Simulation summary

Sr3MgNb2O9 in P-3m1 (on the lattice of Ba3MgNb2O9) was studied in DFT-PBE, where its lowest zone-centre optic mode frequency (negative when imaginary) equals -52.30 cm-1.
tetragonal Zr₄CoCu in No. 97 was studied in DFT-PBE, where its V/N equals 18.6 Å³ per atom.
tetragonal Si₃C in No. 115 (ε_biax = +2.4% in the (001) plane) was studied in Tersoff (force field), where its V/N equals 14.7 Å³ per atom.
Within optB88-vdW, MoReS2Se2 in P-6m2 (-0.75% uniaxial strain along [11-20]) is found to have a V/N of 19.2 Å³ per atom.
rhombohedral ordered ScGa₀.₅Al₀.₅Se₃ in No. 146 was studied in r2SCAN0, where its calculated band-gap energy equals 2.66 eV.
Within DFT-PBEsol, rhombohedral CaCdC₂O₆ in No. 148 (ε_biax = +1% in the (10-10) plane) (remark: doubtful) is found to have a hole effective mass m_h* harmonically averaged over directions of 1.931 m0.
B2 cobalt monoaluminide was studied in RPBE, where its elastic stiffness c44 equals 138.6 GPa, its Voigt-Reuss-Hill Poisson ratio ν_VRH equals 0.240, its polycrystalline longitudinal sound velocity equals 7.136 km/s, its transverse wave speed c_T in a polycrystalline solid equals 4.173 km/s and its θ_D from elastic constants equals 604.1 K. Experimentally, it has a Debye temperature of 630 K (calorimetric, adiabatic low-temperature calorimetry).
monoclinic InCu₇O₄ in No. 10 was studied in MACE-MPA-0 (machine-learned potential), where its G_VRH equals 9.81 GPa and its polycrystalline Young's modulus (Hill) equals 28.06 GPa.
Al3PAs2 in P3m1 (on the lattice of Ga3PAs2) was studied in GFN1-xTB (tight binding), where its G_VRH equals 26.05 GPa, its polycrystalline Young's modulus (Hill) equals 64.76 GPa, its elastic stiffness c11 equals 82.01 GPa, its elastic stiffness c12 equals 27.97 GPa, its elastic stiffness c13 equals 19.08 GPa and its elastic stiffness c33 equals 82.15 GPa.
Within PET-OMat-S (machine-learned potential), orthorhombic Co₇Ni in No. 25 (ε_biax = -0.75% in the (001) plane) is found to have an E(ε) − E(0) of 1.266 meV/atom and an average in-plane stress (tensile positive) of -2.496 GPa.
Within PET-OMat-S (machine-learned potential), orthorhombic copper zinc tin selenide in No. 42 is found to have a V/N of 23.9 Å³ per atom. In the lab, Cu2ZnSnSe4 (I-42m) shows a volume of 22.93 Å³/atom (diffraction).
A free-standing 2D crystal of platinum(IV) selenide (biaxially strained in plane by +2%) was studied in DFT-PBE, where its calculated smallest valence-to-conduction band gap at the same k-point equals 1.321 eV.
Within DFT (r2SCAN), Sc3GaAlN5 in I4mm (+0.75% biaxial strain in the (001) plane) is found to have a unit-cell parameter a of 3.135 Å, a lattice parameter c of 21.72 Å, a theoretical density of 4.693 g/cm³, an average distance from each atom to its closest neighbor of 2.115 Å, a d_min(Al–first shell) of 2.065 Å and a longest Al bond length in the first coordination shell of 2.216 Å.
CdZnSSe in P3m1 was studied in DFT-PBE (remark: without LO-TO splitting), where its highest optical phonon frequency at Γ equals 264 cm-1.
Within MACE-MPA-0 (machine-learned potential), tetragonal NaLuBiI in No. 123 is found to have a K_0 of 35 GPa.
monoclinic SnSi₂O₆ in No. 5 (under uniaxial strain of +3% in the [100] direction) was studied in DFT-PBEsol, where its E(ε) − E(0) equals 1.575 meV/atom and its uniaxial stress (+ tensile, − compressive) equals 1.250 GPa.
Within DFT-PBE, tetragonal Bi₂FeAlO₆ in No. 123 is found to have an enthalpy of formation of -1.50 eV atom⁻¹.
cubic KLaZrNbO₆ in No. 216 (under an applied pressure of 2.5 GPa) was studied in vdW-DF-C09, where its average DOS within approximately ±0.2 eV of the Fermi level equals 0.242 states/eV per atom.
Within optB88-vdW, delafossite CuRhO₂ in No. 166 (uniaxial [1-100] strain of +1.6%, laterally clamped) (remark: doubtful) is found to have a hole effective mass m_h* harmonically averaged over directions of 1.947 m0.
Pb2BiAsO6 in P4/mmm was studied in DFT (r2SCAN), where its electronic DOS g(E_F) equals 0.164 states/eV per atom.
Within DFT-PBEsol, orthorhombic NbTaCSi in No. 25 is found to have a lowest zone-centre optic mode frequency (negative when imaginary) of 124.3 cm-1.
Within EAM (force field), rhombohedral AlCu in No. 166 (remark: doubtful: it relaxed to a cell whose proportions differ from the given one's by over 8%) is found to have a V/N of 14.4 Å³ per atom. In the lab, AlCu (C2/m) shows a volume of 14.03 Å³/atom (diffraction).
A free-standing 2D crystal of Bi₂InSbTe₆ (biaxially strained in plane by +2%) was studied in DFT-PBE, where its E(ε) − E(0) equals 4.790 meV/atom and its avg. in-plane σ_2D (tension > 0) equals 1.220 N/m.
trigonal AgAuCuIn in No. 156 was studied in AM05, where its average DOS within approximately ±0.2 eV of the Fermi level equals 0.224 states/eV per atom.
Ca2LaRuO6 in R-3 (on the lattice of Sr2LaRuO6) was studied in AM05, where its total magnetic moment per atom equals 0.30 μB per atom.
Within PBE+D3(BJ), trigonal Zn₂PCl in No. 156 (ε_biax = +2% in the (0001) plane) is found to have an E(ε) − E(0) of 7.316 meV/atom and an average in-plane stress (tensile positive) of 2.536 GPa.
CdCl2-type nickelous chloride (ε_biax = -4.5% in the (0001) plane) was studied in MACE-MPA-0+D3(BJ) (machine-learned potential) (remark: without LO-TO splitting), where its highest optical phonon frequency at Γ equals 271 cm-1.
Within DFT (r2SCAN), cubic ordered AlAs₀.₂₅Sb₀.₇₅ in No. 215 is found to have a calculated band-gap energy of 1.15 eV.
tetragonal silver gallium disulfide was studied in HSE06@PBE, where its calculated smallest valence-to-conduction band gap at the same k-point equals 2.168 eV. In experiments on it, the band gap is 2.76 eV (298 K).
trigonal ordered In₀.₅Ga₀.₅N in No. 156 was studied in DFT-PBE, where its lowest zone-centre optic mode frequency (negative when imaginary) equals 105.4 cm-1.
tetragonal MnCoPd₃Ni₃ in No. 115 (ε_biax = -1% in the (001) plane) was studied in DFT (r2SCAN), where its average DOS within approximately ±0.2 eV of the Fermi level equals 0.674 states/eV per atom, its degree of spin polarisation around E_F equals -60.94 %, its largest local magnetic moment (spin contribution) equals 4.007 μB, its E(ε) − E(0) equals 2.192 meV/atom and its average in-plane stress (tensile positive) equals -2.751 GPa.
orthorhombic Ta₄CoAl₇ in No. 44 was studied in MACE-MPA-0 (machine-learned potential), where its enthalpy of formation equals -0.23 eV atom⁻¹.